Simulation summary

AlLa [#221]
functional: DFT-PBEsol
volume: 26 Å³ per atom

vacancy-ordered double perovskite Cs2SnCl6 [Fm-3m]
functional: DFT-PBEsol
volume: 31 Å³ per atom
experiment: volume = 30.97 Å³/atom (diffraction)

Ag3Mg [#47]
functional: OFR2
volume: 17 Å³ per atom
experiment: Ag3Mg (Pm-3m): volume = 17.34 Å³/atom (diffraction)

PtSrGe3 [#107]
functional: r²SCAN+rVV10
volume: 20 Å³ per atom

AlRhRuTi [#216]
functional: DFT-r2SCAN
volume: 14 Å³ per atom

Cu2BaO2 [#141]
functional: rigid-ion Morse (force field)
remark: doubtful: it relaxed to a cell whose proportions differ from the given one's by over 8%
volume: 16 Å³ per atom
experiment: volume = 16.48 Å³/atom (diffraction)

ZnHgBeTe3 [#44]
functional: DFT-HSE06
volume: 29 Å³ per atom

AsOBr [#129]
functional: vdW-DF-cx
volume: 18 Å³ per atom

SnIr [#63]
functional: DFT-PBEsol
volume: 19 Å³ per atom
experiment: SnIr (P63/mmc): volume = 19.05 Å³/atom (diffraction)

CrMnCoSi [F-43m]
functional: SevenNet-0 (machine-learned potential)
volume: 11 Å³ per atom

GeSi5C2 [#38], pressure: 4.5 GPa
functional: DFT-PBEsol
volume: 14 Å³ per atom

beta-TeO3
functional: DFT-r2SCAN
volume: 12 Å³ per atom
experiment: volume = 11.35 Å³/atom (diffraction)